Simulation summary

When the (110) surface of orthorhombic TaIrSi in Pnma (9.7 Å slab) is calculated with r²SCAN+SOC, the DOS near E_F (about ±0.2 eV) is 0.539 states/eV per atom.

When fct CoPt is calculated with SCAN, the magnetic moment per atom is 1.21 μB/atom. In experiments on CoPt (P4/mmm), the net moment is 1.2 μB/atom.

When Sb incorporated on the Se sublattice in tetragonal PbB2Se4 in I422 (1 out of 16) is calculated with SevenNet-0 (machine-learned potential), the substitution energy is 1.23 eV.

We ran DFT-PBEsol on Y incorporated on the La sublattice in orthorhombic La2ScPd4Sb3 in C222 (1 out of 6) and found that its substitution energy is 0.38 eV.